LaC2 (C2/m) / HSE06 / volume per atom 15.6 Å3/atom [measured: LaC2 (I4/mmm): volume = 16.95 Å³/atom (diffraction)]
CdMg2ZnS4 (P3m1) / HSE03 / electron band mass 0.23 m₀
tetragonal Ba2TiGeO6 (P4/mmm) / r2SCAN (remark: doubtful) / mh* (harmonic average over directions) 1.167 m₀
Ge2ZrF8 (C2/m) / rev-vdW-DF2 / formation energy from the elements -2.93 eV/atom